DFT results

intermetallic LaAl2Pb2 (P-3m1, trigonal), (10-11) surface plane, 10.9 Å film by DFT (PBE) => E_vac − EF 3.74 eV
Pb2SnSe3 (Immm), (100) surface, 8.5 Å film by RPBE (remark: doubtful: it includes the strain energy of another functional's geometry) => specific surface energy 0.19 J/m^2
cerussite (PbCO3) (Pnma, orthorhombic) by DFT (PBE) => lattice parameter along the a axis 6.282 Å, unit cell dimension b 5.237 Å, lattice parameter c 8.568 Å, density 6.296 g/cm³, mean nearest-neighbour distance 1.563 Å, minimum interatomic distance 1.302 Å [expt.: a = 6.141, b = 5.179, c = 8.492 Å (diffraction, on the paper's own axes), density 6.6 g/cm³ (cerussite, 298 K)]
Co2Pd (I4/mmm) by DFT (PBE) => lattice parameter along the a axis 2.655 Å, lattice parameter c 10.68 Å, density 9.893 g/cm³, mean nearest-neighbour distance 2.500 Å, minimum interatomic distance 2.422 Å